Crystal  Symmetry  System  lab value  Theory  Remark  Result
SnSe  P63mc  -  SnSe (orthorhombic layered Pmcn, Pnma): smallest direct gap 1.05 eV (300 K, polarised white-light reflection/transmission)  rev-vdW-DF2  -  computed E_g (direct) 0.677 eV
Ir2ZnB2  No. 139  -3.6% equibiaxial strain in (001)  unstrained Ir2ZnB2 (I4/mmm): a = 2.963, c = 12.621 Å (diffraction)  PBE  -  a 2.881 angstrom; c 13.38 angstrom; volumetric mass density 14.10 g/cm3; average nearest-neighbor distance ⟨d_NN⟩ 2.210 angstrom; shortest center-to-vertex distance in the Ir coordination polyhedron 2.142 angstrom; longest Ir–X distance (X = first-shell neighbor) 2.142 angstrom
GdCuSb  P63/mmc  -  -  PBE  doubtful  N(E) within ~0.2 eV of E_F 1.067 states/eV per atom; DOS spin polarization near E_F -57.67 %
NaHg3  Pm-3m  on the lattice of NaPb3  -  LDA (VWN)  doubtful  mean Fermi speed 8.228 10⁵ m/s